DFT results

Task: estimate the DFT (r2SCAN) result for HfZrGe2O8 [C2/m] (+1% uniaxial strain along [010]).
Answer: orientationally averaged effective hole mass (harmonic average) 1.713 mₑ

Task: estimate the r2SCAN+D3(BJ) result for SnGeSi2O8 [P3, No. 143] (at p = 6 GPa) (remark: doubtful).
Answer: orientationally averaged effective hole mass (harmonic average) 1.208 mₑ

Q: What does DFT (r2SCAN) give for Pb2AlTaO6 [P4/mmm, No. 123]?
A: The orientationally averaged effective hole mass (harmonic average) is 0.505 mₑ.

Task: estimate the DFT (LDA) result for AlInN2 [Cm].
Answer: orientationally averaged effective hole mass (harmonic average) 0.402 mₑ

Task: estimate the DFT-PBE result for BaSrHfTiO6 [Cm, No. 8] (remark: doubtful: the cell may not be fully relaxed).
Answer: orientationally averaged effective hole mass (harmonic average) 1.237 mₑ

Q: What does PBE+D3(BJ) give for Sn2S3Se [P3m1, No. 156] (biaxially strained by +1% in the (0001) plane)?
A: The orientationally averaged effective hole mass (harmonic average) is 0.610 mₑ, the strain-induced change in total energy is 1.932 meV per atom and the average in-plane stress (σxx + σyy)/2 (tensile > 0) is 1.339 GPa.

Q: What does DFT (r2SCAN) give for YInGa2O6 [R3] (remark: doubtful)?
A: The orientationally averaged effective hole mass (harmonic average) is 2.734 mₑ.

Task: estimate the DFT-PBEsol result for CdZnGe4O10 [Amm2, No. 38].
Answer: orientationally averaged effective hole mass (harmonic average) 1.372 mₑ

Q: What does revPBE give for Zn2SSe [P-4m2, No. 115]?
A: The orientationally averaged effective hole mass (harmonic average) is 0.316 mₑ.

Task: estimate the DFT-PBE result for Ge3Si3N8 [Pm, No. 6] (biaxially strained by -2.4% in the (100) plane) (remark: doubtful).
Answer: orientationally averaged effective hole mass (harmonic average) 9.152 mₑ and strain-induced change in total energy 17.93 meV per atom

Q: What does DFT (r2SCAN) give for Sr2CaSn3O9 [P4/mmm, No. 123] (at p = 4.5 GPa) (remark: doubtful)?
A: The orientationally averaged effective hole mass (harmonic average) is 1.048 mₑ.

Q: What does DFT-PBE give for Li2NbBiO6 [R-3, No. 148] (+3% [0001] uniaxial strain, lateral dimensions fixed)?
A: The orientationally averaged effective hole mass (harmonic average) is 2.280 mₑ.

Q: What does r2SCAN+D3(BJ) give for Zr3S2Se4 [P-3m1] (on the lattice of Sn3S2Se4)?
A: The orientationally averaged effective hole mass (harmonic average) is 0.297 mₑ.

Task: estimate the DFT (r2SCAN) result for Rb12IClBr10 [C2/m, No. 12] (at p = 1.5 GPa) (remark: doubtful).
Answer: orientationally averaged effective hole mass (harmonic average) 1.218 mₑ

Q: What does WC give for Ca2TiPbO6 [Fm-3m, No. 225]?
A: The orientationally averaged effective hole mass (harmonic average) is 1.181 mₑ.

Task: estimate the DFT-PBEsol result for CdZn3S4 [P3m1, No. 156] (biaxially strained by +3% in the (0001) plane).
Answer: orientationally averaged effective hole mass (harmonic average) 0.510 mₑ, strain-induced change in total energy 13.88 meV per atom and average in-plane stress (σxx + σyy)/2 (tensile > 0) 3.704 GPa

Task: estimate the DFT-PBE result for cubic cesium lead tribromide [Pm-3m, No. 221] (+1.5% shear, axes [001] and [110]).
Answer: orientationally averaged effective hole mass (harmonic average) 0.181 mₑ, strain-induced change in total energy 0.133 meV per atom and τ_shear 0.064 GPa
In the lab, unstrained CsPbBr3 (Pnma) shows a hole mass of 0.24 m_e (single crystal, angle-resolved photoelectron spectroscopy).

Task: estimate the LAK result for Li2TaNbO6 [R-3] (+2% biaxial strain in the (0001) plane) (remark: doubtful).
Answer: orientationally averaged effective hole mass (harmonic average) 1.814 mₑ

Q: What does r2SCAN+rVV10 give for In2Ga2AlP5 [R3m, No. 160] (under biaxial strain of -3.6% in the (0001) plane, other dimensions fixed)?
A: The orientationally averaged effective hole mass (harmonic average) is 0.319 mₑ.

Q: What does r2SCAN+D3(BJ) give for Mo4S3Se4Te [Cm] (-0.8% uniaxial strain along [010])?
A: The orientationally averaged effective hole mass (harmonic average) is 1.031 mₑ, the strain-induced change in total energy is 0.808 meV per atom and the σ (uniaxial, tension positive) is -1.501 GPa.

Task: estimate the rev-vdW-DF2 result for a two-dimensional structure of Hf2ZrS6 (in-plane εxx = εyy = -1%).
Answer: orientationally averaged effective hole mass (harmonic average) 0.249 mₑ

Task: estimate the mBJ result for PbAl2ZrO6 [I-42m, No. 121] (remark: doubtful).
Answer: orientationally averaged effective hole mass (harmonic average) 0.876 mₑ

Q: What does DFT (r2SCAN) give for double perovskite Ca2TiSiO6 (under biaxial strain of +4.5% in the (001) plane, other dimensions fixed) (remark: doubtful)?
A: The orientationally averaged effective hole mass (harmonic average) is 1.144 mₑ.

Q: What does DFT (LDA) give for Ga3AlO6 [Cm, No. 8]?
A: The orientationally averaged effective hole mass (harmonic average) is 3.362 mₑ.